First-principles data

AsS2 (#12) | optB86b-vdW | theoretical band gap 0.9 eV
Zn15SnO16 (#8) | B3LYP | theoretical band gap 2.2 eV
lithium chromium titanium oxide (LiCrTiO4) (#95) | HSE06 | theoretical band gap 3.8 eV
Rb3I2Br (#71) | HSE06 | theoretical band gap 4.9 eV
Al2SiTe (#122) | DD-r2SCANH with spin-orbit coupling | theoretical band gap 1.6 eV
LuBi3O6 (#206) | HSE06 | theoretical band gap 3.5 eV
SrGd2BeO5 (Pna21) | HSE06 | theoretical band gap 5.6 eV
BaSnS3 (#62) | HSE06 | theoretical band gap 1.7 eV
Na2ThSe3 (#12) | DD-r2SCANH with spin-orbit coupling | theoretical band gap 3.8 eV
LaNi2Si (#166) | r2SCAN | theoretical band gap 0.0 eV
CaTeO4 (Pbcn) | HSE06 | theoretical band gap 4.4 eV
Ga27As26N (F-43m) | HSE06 | theoretical band gap 0.5 eV
AgSbSe3 (Pnma) | HSE06 (remark: without spin-orbit coupling) | theoretical band gap 0.0 eV
Ba8Sr7Bi8CdIn8O48 (#1) | HSE06 | theoretical band gap 1.9 eV
CaFe2O4-type strontium yttrate | HSE06 | theoretical band gap 5.3 eV [measured: band gap 6.1 eV (vacuum-ultraviolet reflectance)]
K4Bi2O5 (#2) | HSE06 | theoretical band gap 3.7 eV
apatite-type strontium vanadate fluoride | HSE06 | theoretical band gap 5.7 eV
MnV2TeO7 (#2) | r2SCAN | theoretical band gap 0.9 eV
SrMg5P4 (#164) | HSE06 | theoretical band gap 1.9 eV
AgVF6 (#12) | HSE06 | theoretical band gap 2.8 eV
Sn3S4 (#12) | HSE06 | theoretical band gap 0.7 eV
BaCd2O3 (P-3m1) | HSE06 | theoretical band gap 2.2 eV
Sr3Ge2O7 (I4/mmm) | HSE06 | theoretical band gap 3.4 eV
Cu2ZnGeSe2S2 (#5) | r2SCAN | theoretical band gap 0.6 eV [measured: Cu2ZnGeSe2S2 (alloy, I-4): band gap 1.69 eV (film, external quantum efficiency edge)]